Simulation summary

Formula  Space group  System  Functional  Remark  Result  experiment
tetragonal Tl₆SBr₄  P4/mnc  -  r2SCAN+rVV10  -  rms displacement at 298 K (Tl, c) 0.164 Å; rms displacement at 298 K (Tl, perpendicular to c) 0.176 Å; rms displacement at 298 K (S, c) 0.125 Å; rms displacement at 298 K (S, perpendicular to c) 0.137 Å; rms displacement at 298 K (Br, c) 0.179 Å; rms displacement at 298 K (Br, perpendicular to c) 0.168 Å  -
Zn2Sn2As3N  C2  electrons  r2SCAN + spin-orbit coupling  The undoped crystal's own electrons and holes change the coefficient by 10 μV/K or more up to 10¹⁸ per cm³ at 300 K, up to 10¹⁹ at 600 K and up to 10¹⁹ at 900 K, and the second set's often at heavier doping and lower temperature too. Those values hang on the gap, and on giving electrons and holes the same relaxation time. r2SCAN usually makes a gap too narrow. HSE06 gives these bands a gap of 0.27 eV  Seebeck coefficient at 900 K (doping 1e+18 per cm³) -54 μV/K; Seebeck coefficient at 900 K (doping 1e+19 per cm³) -86 μV/K; Seebeck coefficient at 900 K (doping 1e+20 per cm³) -108 μV/K  -
orthorhombic magnesium silicon nitride  -  -  r2SCAN  -  thermal expansion at 300 K (a) 2.7 ppm/K; thermal expansion at 300 K (b) 6.3 ppm/K; thermal expansion at 300 K (c) 2.9 ppm/K  linear thermal expansion coefficient 3.82 10⁻⁶/K (polycrystal, 300 K), linear thermal expansion coefficient 4 10⁻⁶/K (along c, 300 K, neutron powder diffraction)
tetragonal Zn₂CdMgO₄  I4̄2m  -  r2SCAN  without LO-TO splitting  highest zone-center phonon frequency 553 cm-1  -
GaAsO4  C2221  electrons  r2SCAN + spin-orbit coupling  -  highest power factor over relaxation time (300 K) 2.8 ×10¹⁰ W/(m K² s); highest power factor over relaxation time (600 K) 7.8 ×10¹⁰ W/(m K² s); highest power factor over relaxation time (900 K) 14 ×10¹⁰ W/(m K² s)  -
monoclinic perovskite bismuth manganite  C2/c  -  r2SCAN+U  -  rms displacement at 298 K (Bi, a) 0.080 Å; rms displacement at 298 K (Bi, b) 0.078 Å; rms displacement at 298 K (Bi, c) 0.085 Å; rms displacement at 298 K (Mn, a) 0.067 Å; rms displacement at 298 K (Mn, b) 0.069 Å; rms displacement at 298 K (Mn, c) 0.068 Å  -
hexagonal Sr₇H₁₂Cl₂  P6̄  -  r2SCAN  -  highest phonon frequency 1089 cm-1; mean phonon frequency 527 cm-1; Debye temperature of the mean phonon frequency 1010 K; widest phonon gap 380 cm-1; zero point energy 97.9 meV/atom; isochoric specific heat at 298 K 0.449 J/(g K)  -
orthorhombic perovskite potassium manganese fluoride  Pnma  -  r2SCAN+U and HSE06  -  static dielectric constant 9  KMnF3 (cubic, Pm-3m): static permittivity 9.02 (300 K, infrared reflection)
Mg2ScSbO6  R3  -  r2SCAN  signs depend on the cell's orientation  piezoelectric strain coefficient (d11) -0.4 pC/N; piezoelectric strain coefficient (d14) 0.4 pC/N; piezoelectric strain coefficient (d15) 1.9 pC/N; piezoelectric strain coefficient (d22) 0.9 pC/N; piezoelectric strain coefficient (d31) -0.9 pC/N; piezoelectric strain coefficient (d33) 0.5 pC/N  -
monoclinic Ga₃AsTe₂Se  Cm  -  r2SCAN+rVV10 and r2SCAN  signs depend on the cell's orientation  piezoelectric strain coefficient (d11) 2.0 pC/N; piezoelectric strain coefficient (d12) 0.5 pC/N; piezoelectric strain coefficient (d13) 0.1 pC/N; piezoelectric strain coefficient (d15) 5.8 pC/N; piezoelectric strain coefficient (d24) 3.8 pC/N; piezoelectric strain coefficient (d26) 3.7 pC/N  -
pyroxene MnSrGe₂O₆  -  -  r2SCAN+U  -  rms displacement along one axis at 0 K (Sr) 0.041 Å; rms displacement along one axis at 0 K (Mn) 0.043 Å; rms displacement along one axis at 0 K (Ge) 0.036 Å; rms displacement along one axis at 0 K (O) 0.058 Å  -
monoclinic SnFeMgF₆  C2  -  r2SCAN+U  has imaginary modes; without LO-TO splitting  highest zone-center phonon frequency 452 cm-1  -